DFT results

crystal & space group & system & method & remark & computed minimum direct energy gap [eV] & experimental value \\
\hline
wurtzite MgTe & P63mc & - & RPBE & - & 2.41 & band gap 3.49 eV (β, wurtzite, direct) \\
Rb3Sb2Br9 & #164 & - & DFT-PBEsol & - & 1.70 & optical gap 2.48 eV (at an unstated temperature) \\
BaEu2ZnO5 & #62 & - & r2SCANh & - & 1.98 & - \\
Ag8SnSe6 & #31 & - & PBE0 & it relaxed far from the starting structure & 1.34 & optical gap 0.83 eV (β', 295 K, absorption edge) \\
LaCuOTe & P4/nmm & - & HSE06, corrected for spin-orbit coupling & - & 2.06 & band gap 2.4 eV (powder, optical measurement) \\
Rb2TeI6 & Fm-3m & - & revPBE+D3 & - & 1.58 & - \\
LuCd4O(BO3)3 & #8 & - & rev-vdW-DF2 & - & 2.13 & - \\
wurtzite CdSe & #186 & structure from r2SCAN with the rVV10 vdW correction & HLE17 & - & 1.56 & band gap 1.7 eV (300 K) \\
K2AgVS4 & #70 & structure from r2SCAN with the rVV10 vdW correction & G0W0 from r2SCAN & - & 2.68 & - \\
HoVO4 & #141 & - & HSEsol & 4f levels left out & 4.57 & band gap 3.79 eV (optical absorption) \\
Ba2BiInS5 & #36 & structure from r2SCAN with the rVV10 vdW correction & G0W0 from PBE & - & 2.84 & - \\
VMoO5 & #85 & - & HSEsol & - & 3.01 & optical gap 0.9 eV (direct allowed extrapolation, lower of two edges, photoacoustic spectroscopy) \\
Ba2YGaTe5 & Cmc21 & - & BLYP & - & 0.52 & band gap 1.08 eV (powder, diffuse reflectance) \\
PbVO3Cl & #62 & - & vdW-DF-cx & - & 2.12 & band gap 2.25 eV (powder, diffuse reflectance) \\
monoclinic NaSbS2 & - & - & DFT-PBEsol & - & 0.60 & NaSbS2 (alloy, Fm-3m): smallest direct gap 2.0 eV (film, optical absorption) \\
CsSbSe2 & P21/c & on the r2SCAN+rVV10 structure & an optimally tuned hybrid with spin-orbit coupling & - & 2.52 & - \\
Ba3Ta2Se9 & P21/c & - & revTPSS & - & 1.25 & band gap 1.6 eV (monoclinic Ba3TM2Se9 type, powder, 298 K, UV-vis diffuse reflectance) \\
Ba2HgS5 & #62 & - & HSE06+D3 & - & 2.71 & - \\
NaInSe2 & #166 & r2SCAN-optimized structure & LC-ωPBE & - & 6.53 & - \\
Eu2W3O12 & C2/c & - & r2SCAN+D3 & - & 0.68 & - \\
CsErZnTe3 & #63 & - & HSE06+D3 & 4f levels left out & 2.03 & band gap 2.12 eV (orthorhombic, approximate) \\
tetragonal SrMoO4 & - & r2SCAN-optimized structure & G0W0 from r2SCAN & - & 6.18 & - \\
TlInP2Se6 & #2 & - & PBE0 & it relaxed far from the starting structure & 3.17 & - \\
chalcopyrite CuAlS2 & - & - & DFT (LDA) & - & 1.86 & band gap 3.5 eV (optical absorption and thermoreflectance) \\